Calculated properties

Formula; Space group; Case; Method; Volume [Å^3/atom]; experiment
Pt₂Si; Fm3̄m; -; r²SCAN; 15.4; Pt2Si (I4/mmm): volume = 15.49 Å³/atom (diffraction)
InCdCo₄Ge₄; C2/m; -; GGA-PBEsol; 14.8; -
Al₂Ca₃As₄; C2/c; under biaxial strain of -1.2% in the (010) plane; r²SCAN; 23.7; -
Pb₅GeSn₄; I4̄m2; P = 4 GPa; r²SCAN+rVV10; 33.7; -
Ca₃SrO₄; Pm3̄m; -; PBEsol+D3(BJ); 14.0; -
AgEuTeF; P4/nmm; -; SevenNet-0 (machine-learned potential); 22.5; -
Zn₃CdS₄; Amm2; under biaxial strain of +1.6% in the (001) plane; LDA; 20.1; -
Cd₂Cs₂F₄BrCl; I4mm; -; r²SCAN+D4; 25.7; -
HgSe; C2; -; MACE-MPA-0+D3(BJ) (machine-learned potential); 26.3; HgSe (F-43m): volume = 28.15 Å³/atom (diffraction)
NiPtRu₂; P4mm; -; r²SCAN; 13.3; -
rock-salt ScS; Fm-3m; -; PET-OMat-S (machine-learned potential); 17.8; volume = 17.23 Å³/atom (diffraction)
AuRu₂Ti₃; P4/mmm; -; r²SCAN+SOC; 15.3; -
NbK₃Se₄; I4̄3m; -; LDA; 28.9; -
Ge₂Sn₂S₃Se; R3m; -; MS-PBEl; 23.5; -
GaAlAg₂SSe₃; P1; -; LDA; 22.6; -
Pb3MgS2Se2; R3m; -; GGA-PBEsol; 25.0; -
Hg₃SSe₂; P3m1; uniaxial strain ∥ [112̄0]: -1.6%; PBE0; 28.0; -
ErIrSi3; I4mm; -; SevenNet-0 (machine-learned potential); 17.0; -
SbAsOS₂; Cmc2₁; -; rVV10; 22.0; -
EuZn; P4/mmm; -; HISS; 28.4; EuZn (Pm-3m): volume = 27.61 Å³/atom (diffraction)
K₂CsI₃; P3̄m1; -; r²SCAN; 49.0; -
VCo2Zn; P4/mmm; -; PET-OMat-S (machine-learned potential); 11.9; -
AuMgSr₂; R3m; -; MS-B86bl; 38.6; -
Cu₅AgAl₂; P4/mmm; -; PET-OMat-S (machine-learned potential); 13.2; -